Computed values

compound	space group	case	theory	remark	result	expt.
C<sub>6</sub>H<sub>16</sub>CoN<sub>10</sub>O<sub>8</sub>	P-1	+1.2% biaxial strain in the (001) plane	HSE06+D3	-	longest O–X distance (X = first-shell neighbor) 1.263 Å	-
FePtPd<sub>3</sub>Ir<sub>3</sub>	Pmm2	spins parallel	DFT-LDA	-	net magnetic moment μ 0.35 μB/atom	-
TaMnPtRh	I-4m2	-	HSE06 hybrid DFT	-	formation enthalpy -0.73 eV/atom	-
Mn<sub>3</sub>Bi	Cmcm	-	r2SCAN meta-GGA	-	V/N 19.5 Å³ per atom	-
V<sub>3</sub>BC<sub>3</sub>	Imm2	-	HSE06 hybrid DFT	-	formation enthalpy -0.07 eV/atom	-
In<sub>7</sub>GaP<sub>2</sub>As<sub>6</sub>	Pmm2	+2% biaxial strain in the (001) plane	PET-OMat-S (machine-learned potential)	-	V/N 28.6 Å³ per atom	-
Ti2Se3Te	P-6m2	+2.4% uniaxial strain along [0001], other dimensions held	v2-sregTM	-	DOS within ~0.4 eV of E<sub>F</sub> 0.602 states/eV per atom	-
K<sub>2</sub>ZrTiO<sub>6</sub>	Cm	+1.6% uniaxial strain along [100], other dimensions held	DFT (PBEsol)	-	m<sub>e</sub>* 1.42 m_e	-
TiMo4Cu	F-43m	-	r2SCAN meta-GGA	-	min. optical phonon freq. at Γ (imag. as negative) 101.0 1/cm	-
KNp<sub>2</sub>Te<sub>6</sub>	Immm	+3% biaxial strain in the (001) plane	r2SCAN+SOC	-	DOS within ~0.2 eV of E<sub>F</sub> 0.599 states/eV per atom; highest atom-resolved orbital moment m<sub>L</sub> in absolute value 1.487 Bohr magnetons	-
PbN3Br	P21/m	-	PET-OMAD-S (machine-learned potential)	-	V/N 17.8 Å³ per atom	-
HfNb<sub>3</sub>Si<sub>2</sub>Ge<sub>2</sub>	Pm	-	r2SCAN meta-GGA	-	DOS within ~0.2 eV of E<sub>F</sub> 0.516 states/eV per atom	-
B2 iron monoaluminide	-	-	r2SCAN meta-GGA	-	DOS within ~0.2 eV of E<sub>F</sub> 1.058 states/eV per atom; average Fermi velocity 3.110 10⁵ m/s; spin polarization near the Fermi level -82.26 %; largest local magnetic moment (spin contribution) 0.876 Bohr magnetons	ordered moment = 0 μB (for Fe)
HgCdSeTe	P3m1	-	SOGGA	-	V/N 31.1 Å³ per atom	-
YPd<sub>5</sub>Al<sub>2</sub>	I4/mmm	at 20 GPa	DFT-LDA	-	DOS within ~0.2 eV of E<sub>F</sub> 0.235 states/eV per atom	-
Ru<sub>2</sub>RhNiAl<sub>4</sub>	P4mm	-	HSE06 hybrid DFT	-	bulk modulus B<sub>0</sub> 206 GPa	-
Fe<sub>6</sub>AlSi	R-3m	-	r2SCAN+rVV10	-	DOS within ~0.2 eV of E<sub>F</sub> 0.849 states/eV per atom; spin polarization near the Fermi level -54.95 %; largest local magnetic moment (spin contribution) 2.578 Bohr magnetons	-
BaIn<sub>2</sub>O<sub>4</sub>	P2<sub>1</sub>/m	+1.6% biaxial strain in the (100) plane, other dimensions held	r2SCAN meta-GGA	-	m<sub>e</sub>* 0.33 m_e	-
strontium hexafluorogermanate	Fm-3m	-	PBEsol+D3(BJ)-ATM	-	bulk modulus B<sub>0</sub> 56 GPa	-
Sc<sub>3</sub>Cu<sub>2</sub>Li	P4/mmm	on the lattice of Sc3Cu2Zn	WC	-	DOS within ~0.2 eV of E<sub>F</sub> 0.792 states/eV per atom	-
strontium nickelate	P6<sub>3</sub>mc	-0.75% biaxial strain in the (11-20) plane	r2SCAN meta-GGA	-	V/N 11.9 Å³ per atom	-
Cs<sub>2</sub>RbCd<sub>12</sub>As<sub>9</sub>	Cmmm	-	DFT (PBEsol)	doubtful: the gap is so narrow that the bands may be crossed or inverted	calculated bandgap 0.10 eV	-
Hf<sub>2</sub>V<sub>2</sub>C<sub>3</sub>N	R-3m	-	HISS	-	calculated bandgap 0.00 eV	-
C<sub>8</sub>H<sub>6</sub>O<sub>4</sub>	P-1	-	HSE06+D3(BJ)	-	calculated direct gap E<sub>g</sub>,dir 3.807 eV	-
Co5Pt2PdNi2	P4/mmm	-	MS-B86bl	-	DOS within ~0.2 eV of E<sub>F</sub> 0.922 states/eV per atom; spin polarization near the Fermi level -64.03 %; largest local magnetic moment (spin contribution) 1.998 Bohr magnetons	-
C10H14O4Pt	P-1	at 1.5 GPa	rVV10	doubtful	directional harmonic mean hole mass ⟨1/m<sub>h</sub>*⟩⁻¹ 1.847 m_e	-
SrCaPd<sub>2</sub>In<sub>4</sub>Si<sub>2</sub>	C2	-	PET-OMAD-S (machine-learned potential)	-	V/N 21.7 Å³ per atom	-
Ti<sub>3</sub>Au<sub>2</sub>In	P4/mmm	at 16 GPa	HSE06 hybrid DFT	-	calculated bandgap 0.00 eV	-
CuInSbSe<sub>4</sub>	Imma	on the lattice of CuInSbS4	DFT (PBEsol)	-	DOS within ~0.4 eV of E<sub>F</sub> 0.260 states/eV per atom	-
AgBi<sub>3</sub>S<sub>5</sub>	C2/m	+3% biaxial strain in the (100) plane	r2SCAN meta-GGA	-	strain energy 8.244 meV/atom; mean biaxial stress (tension positive) 1.723 GPa	-
La<sub>2</sub>Cr<sub>2</sub>CSi<sub>2</sub>	I4/mmm	at 6 GPa	HSE06 hybrid DFT	-	V/N 17.0 Å³ per atom	-
VSn<sub>2</sub>	P6<sub>2</sub>22	-	DFT (PBEsol)	-	net magnetic moment μ 0.14 μB/atom	-